Computed values

## monoclinic WTa$_5$N$_3$ in Cm
PBE results
formation energy: -0.78 eV/atom

## beta-Si$_3$N$_4$ in P6$_3$/m, initial symmetry P63/m
PBE results
remark: doubtful
formation energy: -1.01 eV/atom
observed: formation enthalpy = -828 kJ/mol (powder, 298.15 K, fluorine combustion calorimetry)

## vacancy-ordered double perovskite SnCs$_2$Cl$_6$
PET-OMat-S (machine-learned potential) results
formation energy: -1.72 eV/atom

## Sr3ZnNb2O9 in P-3m1
LDA results
remark: doubtful: it includes the strain energy of another functional's geometry
formation energy: -3.21 eV/atom

## tetragonal CoHfLi$_2$P$_2$ in P-4m2
PBE results
formation energy: -0.71 eV/atom

## tetragonal PdK$_2$Cl$_4$ in P4/mmm
r2SCAN+rVV10 results
formation energy: -1.66 eV/atom
observed: formation enthalpy = -1095 kJ/mol (298 K)

## trigonal SnC in P3m1
PET-OMat-S (machine-learned potential) results
formation energy: 0.76 eV/atom

## hexagonal Nb$_2$BAs in P6$_3$/mmc
MACE-MPA-0 (machine-learned potential) results
formation energy: -0.68 eV/atom